Simulation summary

Formula & Space group & Functional & Computed band-gap energy [eV] & lab value \\
\hline
Ca3SiO & Pnma & HSEsol & 0.59 & band gap 0.87 eV (powder, diffuse reflectance) \\